r2SCAN meta-GGA run on Sr4LaZn (space group P4/mmm) finished: cell volume per atom = 43 Å3/atom
PBEsol+D3(BJ) run on trigonal MgZn5S4Se2 (space group P3m1, No. 156), +2% (0001) biaxial strain finished: cell volume per atom = 21 Å3/atom
r2SCAN meta-GGA run on chalcopyrite AgAlSe2 finished: cell volume per atom = 25 Å3/atom; vs experiment: volume 23.83 Å³/atom (diffraction)
HISS run on tetragonal CsZn4BiAs2 (space group P4/mmm, No. 123), +2% [001] uniaxial strain finished: cell volume per atom = 26 Å3/atom
PET-MAD-S 1.6 (machine-learned potential) run on trigonal AgCaYF6 (space group P3, No. 143) finished: cell volume per atom = 13 Å3/atom
rSCAN run on NbGeAs (space group P4/nmm) finished: cell volume per atom = 17 Å3/atom
r2SCAN meta-GGA run on rhombohedral CdHgSeTe (space group R3m, No. 160) finished: cell volume per atom = 32 Å3/atom
GFN1-xTB (tight binding) run on orthorhombic Al2Ga2SbAs3 (space group Pmm2, No. 25), +0.75% (001) biaxial strain finished: cell volume per atom = 24 Å3/atom
r2SCAN-L run on LaFeSi3 (space group Fmm2) finished: cell volume per atom = 17 Å3/atom
vdW-DF-cx run on YScAg4 (space group C2/m) finished: cell volume per atom = 19 Å3/atom
DFT (PBEsol) run on orthorhombic GaAl3SbAs3 (space group Pmm2, No. 25) finished: cell volume per atom = 24 Å3/atom
r2SCAN meta-GGA run on orthorhombic BaSi (space group Pnma, No. 62) finished: cell volume per atom = 31 Å3/atom; vs experiment: BaSi (Cmcm): volume 30.97 Å³/atom (diffraction)
DFT-LDA run on tetragonal ordered W0.5Mo0.5Rh (space group P4/mmm, No. 123) finished: cell volume per atom = 14 Å3/atom
rMS-RPBEl run on rhombohedral ordered Ge0.75Si0.25 (space group R3m, No. 160), +2% (0001) biaxial strain finished: cell volume per atom = 23 Å3/atom
r2SCAN+D4 run on trigonal MgZn2F6 (space group P-31m, No. 162), under 16 GPa finished: cell volume per atom = 10 Å3/atom
r2SCAN meta-GGA run on AlN (space group F-43m), at 16 GPa finished: cell volume per atom = 10 Å3/atom; vs experiment: AlN (P63mc) at ambient pressure: volume 10.43 Å³/atom (diffraction)